{"formula": "hexagonal AgCl (silver(I) chloride)", "sg": "P6₃mc, hexagonal", "xc": "PET-OMat-S (machine-learned potential)", "volume [Å³/atom]": 27.6, "lab value": "AgCl (Fm-3m): volume = 21.33 Å³/atom (diffraction)"}
{"formula": "hexagonal MoReS₃Se", "sg": "P6̄m2, hexagonal", "case": "+3% biaxial strain parallel to (0001)", "xc": "GGA-PBE", "density of states within about 0.4 eV of the Fermi level [states/eV per atom]": 0.504}
{"formula": "rhombohedral ordered AuCl₀.₅I₀.₅", "sg": "R3̄m, rhombohedral", "xc": "LDA", "density [g/cm³]": 10.38, "mean distance to the nearest neighbour [Å]": 2.792, "lattice constant a [Å]": 4.098, "lattice constant c [Å]": 18.36, "mean distance from the Au site to its 6 nearest neighbours [Å]": 2.819}
{"formula": "Al₄Te₂SeS", "case": "sheet", "xc": "HSE", "remark": "doubtful: differences from other cells or methods may come from unequal k-meshes, smearings or other settings", "calculated band gap [eV]": 2.44}